Simulation summary

At the HISS level, WZrSi in #62 shows a theoretical bandgap energy of 0.00 eV. According to optB88-vdW, Ir₅Co₃Nb₄ in #10 has a theoretical bandgap energy of 0.00 eV. According to r2SCAN, RhMnHf₂ in #123 (uniaxially strained by -0.8% along [110]) has a theoretical bandgap energy of 0.00 eV. According to DD-PBE0, Sc2O3 in P63/mmc (on the lattice of In2O3) has a theoretical bandgap energy of 5.17 eV. As measured, unstrained Sc2O3 (bixbyite, Ia-3) has a band gap of 6.3 eV. At the WC level, AlNiCo₂ in #123 (under 3 GPa) shows a theoretical bandgap energy of 0.00 eV. At the LDA level, Pd2PtAu in P4/mmm shows a theoretical bandgap energy of 0.00 eV. At the WC level, InAl3As4 in P-43m shows a theoretical bandgap energy of 1.31 eV. At the HSE06 level, ordered Cd₀.₂Zn₀.₈Te in #156 ((0001) in-plane biaxial strain of +2%, no out-of-plane cell relaxation) shows a theoretical bandgap energy of 1.77 eV. According to M06-SX, Sr2BN2H in R-3m has a theoretical bandgap energy of 4.14 eV. At the HSE06 level, HgZnSeTe in P3m1 shows a theoretical bandgap energy of 0.24 eV. According to HSE06, TiLuSi in #129 (in the unit cell of LuTiGe) has a theoretical bandgap energy of 0.00 eV. At the HSE06 level, B₃As₂Sb in #44 (uniaxially strained by +1.5% along [010]) shows a theoretical bandgap energy of 1.39 eV. According to r²SCAN+rVV10, WMo3S6Te2 in P3m1 (+2.4% biaxial strain in the (0001) plane, other dimensions held) has a theoretical bandgap energy of 0.17 eV. At the HSE06 level, Mg₂BaO₃ in #71 shows a theoretical bandgap energy of 4.75 eV. According to GLLB-SC, Sc2InN3 in P-3m1 (at 4 GPa) has a theoretical bandgap energy of 2.60 eV. According to TASK, BiBaO₂Cl in #107 has a theoretical bandgap energy of 2.79 eV. Experimentally, BiBaO2Cl (Cmcm) has a band gap of 3.71 eV (powder, UV-vis diffuse reflectance). According to evGW@r²SCAN, PbMgCs₂Te₄ in #121 has a theoretical bandgap energy of 1.57 eV. At the HSE06 level, AgRbF₂ in #166 shows a theoretical bandgap energy of 4.26 eV. At the HISS level, InLuZn in P-62m (on the lattice of MgLuZn) (remark: doubtful: it relaxed to a cell whose proportions differ from the given one's by over 8%) shows a theoretical bandgap energy of 0.00 eV. According to r²SCAN0, Mg3HgO4 in Pmmm has a theoretical bandgap energy of 2.36 eV. According to TASK, Ag2MgGeSe2Te2 in C2 has a theoretical bandgap energy of 1.00 eV. According to HSE06, Cu₂MgGeSe₄ in #121 (uniaxially strained by -1.5% along [001]) has a theoretical bandgap energy of 1.33 eV. According to vdW-DF3-opt2, NiNbHf in #46 (in the unit cell of TaNbNi) has a theoretical bandgap energy of 0.00 eV. At the HSE06 level, SnZrO₄ in #65 shows a theoretical bandgap energy of 3.96 eV.